Computed values

Formula; Symmetry; Case; Method; Remark; Highest optical phonon frequency at Γ [cm-1]; lab value
Si (silicon); C2/m; +1.6% (001) biaxial strain, out-of-plane dimension fixed; PBE; without LO-TO splitting; 512; unstrained Si (diamond cubic, Fd-3m): highest zone-centre phonon = 520.4 cm⁻¹ (Raman spectroscopy)